Task: estimate the optB86b-vdW+SOC result for CeAl2Ge2 (P-3m1).
Answer: net moment 0.17 μB/atom

Q: What does hybrid DFT (HSE06) give for a slab model of the (101̄0) surface of Ca₂Cu₃ (~11 Å thick, outermost Ca replaced by Eu)?
A: The net moment is 0.99 μB/atom.

Q: What does hybrid DFT (HSE06) give for NiPt (C2/m, no. 12)?
A: The net moment is 0.71 μB/atom.
Experimentally, Ni0.5Pt0.5 (alloy, Fm-3m) has a saturation moment per atom of 0.22 μB (average moment per atom).

Task: estimate the HISS result for DyTlSe₂ (R3̄m, no. 166).
Answer: net moment 1.24 μB/atom

Task: estimate the EV93 result for the (11-20) surface of CsYMnBr6 (P312) (3.5 Å film).
Answer: net moment 0.56 μB/atom

Task: estimate the hybrid DFT (HSE06) result for the (010) surface plane of LaVOSe₂ (C2/m, no. 12) (3.9 Å thick film).
Answer: net moment 0.40 μB/atom

Q: What does DFT-PBEsol give for ScFe₄As₂ (P4₂/mnm, no. 136)?
A: The net moment is 0.56 μB/atom.

Task: estimate the DFT (r2SCAN) result for VAl₂Fe (Fmmm, no. 69).
Answer: net moment 0.97 μB/atom